HSE06 run on Al₂PBi (I4̄2d), O incorporated on the P sublattice, 1 out of 8 finished: calculated width of the largest electronic gap close to EF = 0.471 eV, calculated occupied-unoccupied gap = 0.000 eV
r2SCAN-L run on PbCl2-type CaF₂, Zn incorporated on the Ca sublattice, 1 out of 8 finished: calculated width of the largest electronic gap close to EF = 6.459 eV, calculated occupied-unoccupied gap = 6.459 eV; vs experimental value: undoped CaF2 (Fm-3m): band gap = 12.0 eV
HSE06 run on OsRb₂F₂Cl₄ (C2/m) (remark: doubtful) finished: calculated width of the largest electronic gap close to EF = 2.174 eV
RS-DDH run on 4H-SiC (P6₃mc), Fe incorporated on the Si sublattice (site 2 of 2), 1 out of 16 finished: calculated width of the largest electronic gap close to EF = 2.287 eV, calculated occupied-unoccupied gap = 2.287 eV; vs experimental value: undoped SiC (4H, P63mc): band gap = 3.2 eV (300 K)
r2SCAN+D3(BJ)-ATM run on Hg₂CdS₂Se (C2), Cl incorporated on the Se sublattice, 1 out of 4 finished: calculated width of the largest electronic gap close to EF = 0.431 eV, calculated occupied-unoccupied gap = 0.000 eV
LDA run on TlFeF6 (R-3) (remark: doubtful) finished: calculated width of the largest electronic gap close to EF = 0.992 eV
vdW-DF-cx run on Sn₃Hf₂S₄Se₆ (P3m1) finished: calculated width of the largest electronic gap close to EF = 0.453 eV, calculated occupied-unoccupied gap = 0.453 eV
HSE06+D3(BJ) run on BiAs₃S₆ (P2₁/m) finished: calculated width of the largest electronic gap close to EF = 1.403 eV, calculated occupied-unoccupied gap = 1.403 eV
PBEsol run on InCuMg₂S₄ (I4̄2m) finished: calculated width of the largest electronic gap close to EF = 1.116 eV, calculated occupied-unoccupied gap = 1.116 eV
DD-r2SCANH run on zircon-type VYO₄, Al incorporated on the vanadium sublattice, 1 out of 6 finished: calculated width of the largest electronic gap close to EF = 2.770 eV, calculated occupied-unoccupied gap = 0.000 eV, net μ_spin per cell = 2 μ_B, largest single-site spin moment (m_max) = 0.425 μ_B; vs experimental value: undoped VYO4 (I41/amd): optical gap = 4.0 eV (absorption edge, approximate)
RS-DDH run on zircon-type VScO₄, Li incorporated on the Sc sublattice, 1 out of 6 finished: calculated width of the largest electronic gap close to EF = 3.168 eV, calculated occupied-unoccupied gap = 0.818 eV, largest single-site spin moment (m_max) = 0.430 μ_B; vs experimental value: undoped VScO4 (I41/amd): optical gap = 3.49 eV (77 K, lowest band of the luminescence excitation spectrum)
LDA+SOC run on TiMg₆O₈ (Fm3̄m) finished: calculated width of the largest electronic gap close to EF = 3.547 eV, calculated occupied-unoccupied gap = 3.547 eV